Simulation summary

Crystal, Space group, Case, observed, Method, Remark, Result
CoIr2Ge4, "C2/m, monoclinic", "(001) slab, 11.1 Å thick", -, PBEsol, -, D(E) averaged from about 0.2 eV below to about 0.2 eV above E_F 0.505 states/eV per atom
SnGa2Sr5, "Fmmm, orthorhombic", "neutral Sr monovacancy (8-fold site), 32-atom host supercell, chemical potentials taken from the elemental phases", -, PBEsol, -, E_f 1.68 eV
Mg2Cd2SeTe3, R3m, "Hg substituting for Cd (next to 4 Te), 1 in 8", -, r2SCAN, -, a 4.533 Å; c lattice constant 44.18 Å; average distance from the dopant site to its 4 nearest neighbors 2.829 Å; relative change in volume per atom 0.057 %
Mo4Zr, "I4/m, tetragonal", "(100) slab, 3.6 Å thick", -, PBEsol, -, computed energy gap 0.00 eV
Cu3SbS4, Pmn21, "F substituting for S (site 3 of 3), 1 in 16", -, r2SCAN, -, D(E) averaged from about 0.4 eV below to about 0.4 eV above E_F 0.324 states/eV per atom
CuV12Ge3, "Pmmm, orthorhombic", "neutral vanadium monovacancy (site 1 of 5), calculated in a cell of 32 atoms", -, PBEsol, -, D(E) averaged from about 0.4 eV below to about 0.4 eV above E_F 1.162 states/eV per atom
ordered BeGe0.5Si0.5P2, "I-4, tetragonal", "S-for-P substitution, 1-in-16 replacement", -, PBEsol, -, energy of substitution 0.20 eV
brownmillerite Sr2In2O5, Ima2, "P substituting for O (site 1 of 3), 1 in 20", -, GW (G0W0 from r²SCAN), doubtful, computed max. energy gap near E_F 1.003 eV
ordered W0.6Mo0.4Ge0.4Si1.6, "C2/m, monoclinic", -, -, PET-OMAD-S (machine-learned potential), -, ΔH_f -0.41 eV atom⁻¹
Al3Fe2Si, "Fd-3m, cubic", -, -, r²SCAN+rVV10, -, ΔH_f -0.25 eV atom⁻¹
SnRuCe, "C2/m, monoclinic", "(001) slab, 9.6 Å thick", -, HSE06, -, computed energy gap 0.00 eV
Sc2TiB6, P6/mmm, "(10-10) surface, 18.5 Å film", -, r2SCAN, -, D(E) averaged from about 0.2 eV below to about 0.2 eV above E_F 0.300 states/eV per atom
In3AgP2Te2, "P-4m2, tetragonal", "Pb-for-In substitution (next to 2 P and 2 Te), 1-in-12 replacement", -, r2SCAN, -, energy of substitution 1.26 eV
Pt3Cu2, P4/m, "neutral Cu vacancy, 30-atom cell, Pt-rich", -, PET-MAD-S 1.6 (machine-learned potential), -, E_f 0.99 eV
Pb4MgS2Se3, "R3m, rhombohedral", "(11-20) slab, 4.2 Å thick", -, vdW-DF2, "doubtful: the cells may differ in a second way, such as a distortion that only some of them made, so their differences needn't come from the stated change", ionisation energy 5.13 eV
In2ScS4, "Imma, orthorhombic", "neutral S monovacancy (next to 2 In and 2 Sc), 28-atom host supercell, chemical potentials taken from the elemental phases", -, PBEsol, -, E_f 1.87 eV
TaCoNi2, I-4m2, "(100) surface, 7.2 Å film", -, EAM (force field), -, surface energy σ 2.14 J/m2
Al2Fe8Si, "C2/m, monoclinic", "(001) slab, 15.8 Å thick", -, PBEsol, -, D(E) averaged from about 0.2 eV below to about 0.2 eV above E_F 0.999 states/eV per atom; spin polarisation near the Fermi level 16.94 %; largest local spin magnetic moment μ_spin 2.548 μ_B
Ga3NPSb, Cm, "(010) surface, 7.5 Å film", -, LDA, -, EA 3.95 eV
VSb2Se4, "P-1, triclinic", "Mo-for-vanadium substitution (site 1 of 2), 1-in-4 replacement", -, rVV10, -, a 3.991 Å; unit-cell parameter b 6.888 Å; c lattice constant 14.29 Å; average distance from the dopant site to its 6 nearest neighbors 2.644 Å; relative change in volume per atom -0.495 %
Al2O3, C2/c, "(010) surface, 11.5 Å film", bulk Al2O3 (R-3c): band gap 8.8 eV, HSEsol, -, computed energy gap 5.25 eV
ordered W1.5Mo0.5Cr, "P4/mmm, tetragonal", "(101) slab, 11.6 Å thick", -, vdW-DF2, -, computed energy gap 0.00 eV
InTi4SbN2, "P-6m2, hexagonal", -, -, PBEsol, -, bulk modulus 150 GPa
Ni6SiSb, "P4/mmm, tetragonal", "Sn-for-Si substitution, 1-in-4 replacement", -, PBEsol, -, energy of substitution 1.29 eV